* S2Ta [P2_1/c, no. 14]: rSCAN calculated band gap 0.00 eV
* BSn3Ta5 [P6_3/mcm, no. 193]: SevenNet-0 (machine-learned potential) bulk modulus 126 GPa
* GeHfN2O [Cc, no. 9]: PBEsol (remark: doubtful) hole mass (harmonic mean over directions) 2.881 m_e
* Mn2Ni2PdPt [P4/mmm, no. 123], under 4 GPa pressure: vdW-DF-cx density of states within about 0.2 eV of the Fermi level 1.074 states/eV per atom, spin polarisation near the Fermi level -8.48 %, largest spin moment on one atom 3.447 μB
* CaCuRuSi2 [C2, no. 5]: vdW-DF2 (remark: doubtful: it includes the strain energy of another functional's geometry) energy relative to the I-4m2 order -43.53 meV/atom
* C10H6S2 [P-1, no. 2], under 0.5 GPa pressure: r2SCAN+D3(BJ) (remark: doubtful) hole mass (harmonic mean over directions) 2.841 m_e
* CdIn2O6Si [R3, no. 146]: PET-OMAD-S (machine-learned potential) volume 11.2 Å³ per atom
* MoIr [Pm-3m]: PBEsol (remark: doubtful: two programs disagree under PBEsol) extinction coefficient at 589 nm 4.058, extinction coefficient at 193 nm 2.632
* LaPt3 [Pm-3m, no. 221]: PET-OMAD-S (machine-learned potential) volume 18.7 Å³ per atom [measured: volume = 16.91 Å³/atom (diffraction)]
* AlHf2N5TiW [Imm2, no. 44], uniaxial strain ε = +1% along [010]: PBEsol density of states within about 0.2 eV of the Fermi level 0.385 states/eV per atom, energy relative to the unstrained cell 1.774 meV/atom, uniaxial stress, positive in tension 5.423 GPa
* Co4Pt5Zn [P4/mmm, no. 123]: PBEsol (remark: without LO-TO splitting) highest zone-center phonon frequency 265 cm⁻¹
* InAl3As2P2 [P3m1], -1% uniaxial strain along [11-20]: HSE06 calculated band gap 2.16 eV
* alpha-WB [I41/amd], +3% uniaxial strain along [100]: r2SCAN+rVV10 volume 10.5 Å³ per atom [measured: unstrained WB (I41/amd): volume = 10.27 Å³/atom (diffraction)]
* Cs2RbS2Se2Ta [Cmm2, no. 35]: HSE06 volume 38.5 Å³ per atom
* AsGa2O6P [R3m, no. 160]: PBEsol formation energy -1.59 eV per atom
* Zr2ScRh3 [Immm]: PBEsol density of states within about 0.2 eV of the Fermi level 0.604 states/eV per atom
* Al2LuO6Y [P-3m1, no. 164], +2% strain along [1-100], no Poisson relaxation: HSE06+BSE refractive index at 589 nm with excitons 1.982
* Ba2H2Se [I4/mmm, no. 139], uniaxial strain ε = +1.6% along [100]: HSE06 (remark: doubtful: two programs disagree under PBEsol) hole mass (harmonic mean over directions) 1.948 m_e
* F4O2Rb2Te [I4/m, no. 87], uniaxial strain ε = -1.5% along [100]: PBEsol volume 19.1 Å³ per atom
* CdO4SnZn2 [Imm2, no. 44]: r2SCANh calculated smallest direct gap 2.316 eV
* Ge2NiRuSr [I-4m2, no. 119], biaxial ε∥ = -0.8%, (100) plane: vdW-DF-cx density of states within about 0.2 eV of the Fermi level 0.380 states/eV per atom
* Pt9LiAg2 [P-3m1], -0.8% biaxial strain in the (0001) plane: SevenNet-0 (machine-learned potential) energy relative to the unstrained cell 1.573 meV/atom, mean in-plane stress, positive in tension -2.060 GPa
* As2In2Sr [R-3m, no. 166]: r2SCAN+rVV10 calculated band gap 0.00 eV
* anhydrous phase B (Mg14O24Si5), biaxial ε∥ = +1%, (001) plane: HISS calculated band gap 7.78 eV
* Li3O4Sb [I4/mmm, no. 139]: RPA@r2SCAN (remark: doubtful: it includes the strain energy of another functional's geometry) formation energy -1.99 eV per atom
* monoclinic HfO2 [P2_1/c, no. 14]: HSE06@PBE calculated smallest direct gap 5.970 eV [measured: smallest direct gap = 5.61 eV (monoclinic, powder, 300 K, diffuse reflectance)]
* C4Cl3CoO4Si [R3, no. 146]: rVV10 volume 18.7 Å³ per atom
* Mo3Ni4Se16W [C2, no. 5]: BEEF-vdW density of states within about 0.4 eV of the Fermi level 0.651 states/eV per atom
* Ag2CrPt9 [P4/mmm, no. 123], FM ordering: LDA net magnetic moment 0.21 μB per atom
* LiHfIrGe [F-43m]: r2SCAN formation energy -0.80 eV per atom
* Ga3Y [Pm-3m, no. 221]: LDA volume 18.0 Å³ per atom
* BiNaO6RuSb [R3, no. 146], biaxial ε∥ = -1.2%, (0001) plane: HSE06 calculated band gap 0.00 eV